Simulation summary

Q: What does r2SCAN+rVV10 give for a neutral tellurium-on-cobalt antisite (TeCo) in CoTeBr in Pmmn (supercell size: 24 atoms)?
A: The average DOS within approximately ±0.4 eV of the Fermi level is 0.350 states/eV per atom, the spin polarization around the Fermi energy is -4.03 %, the total spin moment ms of the cell is 1.475 μ_B and the maximum site-projected spin moment is 0.487 μ_B.

Q: What does HSE06 hybrid DFT give for Sc5BiSe4 in Immm?
A: The average DOS within approximately ±0.2 eV of the Fermi level is 0.463 states/eV per atom.

Task: estimate the DFT-LDA result for an AuAg6Zn2(001) slab in C2/m (9.5 Å thick).
Answer: work function Φ 4.59 eV

Task: estimate the optB88-vdW result for a Sc2Pt2Ga3Al(010) slab in Cm (4.2 Å thick).
Answer: average DOS within approximately ±0.2 eV of the Fermi level 0.787 states/eV per atom

Q: What does PET-OMAD-S (machine-learned potential) give for Ga6Al4AsN3P6 in C2?
A: The longitudinal sound velocity vl (polycrystalline) is 6.517 km s⁻¹, the aggregate shear-wave velocity VS is 3.637 km s⁻¹ and the elastic-constant Debye temperature TD is 467.8 K.

Task: estimate the DFT (PBEsol) result for Ga2NP in P-4m2.
Answer: calculated largest energy gap near the Fermi level 0.529 eV and calculated occupied-unoccupied gap 0.529 eV

Task: estimate the HSE06 hybrid DFT result for uranium trialuminide in Pm-3m (remark: not the ground state).
Answer: magnetic moment 0.72 Bohr magnetons per atom

Q: What does r2SCAN+rVV10 give for an arsenic dopant on a sulfur site (AsS) (site 2 of 3) in magnesium sulfide in P63mc (site fraction 1/24)?
A: The total spin moment ms of the cell is 1 μ_B and the maximum site-projected spin moment is 0.342 μ_B.

Q: What does r2SCAN meta-GGA give for a film with its surfaces parallel to the (110) planes of vanadium dioxide (approx. thickness 13 Å, Se instead of the outermost O)?
A: The work function Φ is 5.56 eV.

In the lab, La2SiO5 (P21/c) shows an optical gap of 4.94 eV (undoped, indirect Tauc plot, diffuse reflectance).
Q: What does DFT-LDA give for X1-lanthanum oxyorthosilicate?
A: The calculated largest energy gap near the Fermi level is 4.456 eV and the calculated occupied-unoccupied gap is 4.456 eV.

Q: What does HSE06 hybrid DFT give for a neutral vanadium-site vacancy (v_V) (site 2 of 4) in V8GaC4 in P-1 (26 atoms per supercell, pure elements as reference) (remark: doubtful: it includes the strain energy of another functional's geometry)?
A: The formation energy is 3.67 eV.

Q: What does N12 give for Ba3SrO3 in R3m?
A: The aggregate shear-wave velocity VS is 1.606 km s⁻¹ and the elastic-constant Debye temperature TD is 173.7 K.

Q: What does HSEsol give for the (010) surface of TiVO4 in Imm2 (3.8 Å film) (remark: doubtful)?
A: The EA is 4.36 eV.

Q: What does SevenNet-0 (machine-learned potential) give for Fe5Ga2Si in I4/mmm?
A: The ΔHf is -0.27 eV/atom.

Q: What does DFT (PBEsol) give for a FePd2Cu(100) slab in I4/mmm (5.8 Å thick)?
A: The γ_surf is 2.08 J/m².

Q: What does DFT (PBEsol) give for a silicon dopant on an arsenic site (SiAs) in Sr2YAsO6 in R-3 (site fraction 1/4) (remark: doubtful)?
A: The substitution energy E_sub is -2.24 eV.

Q: What does DFT-LDA give for a germanium dopant on a carbon site (GeC) (site 2 of 2) in Zr5C4N in C2/m (site fraction 1/12) (remark: doubtful: it includes the strain energy of another functional's geometry)?
A: The substitution energy E_sub is 2.41 eV.

Task: estimate the r2SCAN meta-GGA result for double perovskite cesium sodium yttrium chloride.
Answer: modulus of rigidity (Hill average) 12.93 GPa, Hill-averaged Young's modulus 32.50 GPa, elastic stiffness constant C11 45.26 GPa, elastic stiffness constant C12 10.82 GPa, elastic stiffness constant C44 10.65 GPa and Hill-averaged Poisson ratio 0.257

Task: estimate the HISS result for a neutral fluorine-site vacancy (VF) (site 1 of 6) in NaCuZr2F11 in P-1 (supercell size: 30 atoms).
Answer: calculated largest energy gap near the Fermi level 2.369 eV, calculated occupied-unoccupied gap 1.209 eV, total spin moment ms of the cell 1 μ_B and maximum site-projected spin moment 0.884 μ_B

Q: What does DFT (PBEsol) give for a manganese dopant on a ruthenium site (MnRu) in TaRuPd2 in P4/mmm (site fraction 1/8)?
A: The substitution energy E_sub is 0.26 eV.

Task: estimate the HSE06 hybrid DFT result for a neutral cadmium-site vacancy (VCd) in Mg3Cd2ZnTe6 in P-4m2 (supercell size: 48 atoms) (remark: doubtful).
Answer: calculated largest energy gap near the Fermi level 2.162 eV, total spin moment ms of the cell 0.000 μ_B and maximum site-projected spin moment 0.001 μ_B

In experiments on AgSbS2 (miargyrite, monoclinic, Cc), the band gap is 1.72 eV (powder, diffuse reflectance spectroscopy).
Q: What does SCAN give for silver antimony sulfide in P2/c?
A: The calculated min. direct gap is 0.950 eV.

Task: estimate the PBEsol+D3 result for a neutral gallium-site vacancy (VGa) (site 4 of 5) in In3Ga5N8 in Pm (supercell size: 32 atoms) (remark: doubtful: the moment doesn't fit the electron count, so bands are partly filled on this k-mesh).
Answer: total spin moment ms of the cell 2.739 μ_B and maximum site-projected spin moment 0.621 μ_B

Q: What does DFT (PBEsol) give for CoAg3Al4 in C222?
A: The length of lattice vector a is 5.734 angstrom, the cell parameter along the b axis is 7.819 angstrom, the c-axis lattice parameter is 5.327 angstrom, the D_calc is 6.821 g/cm³, the average distance from each atom to its closest neighbor is 2.627 angstrom and the average bond length from Al to its 12 closest atoms is 2.778 angstrom.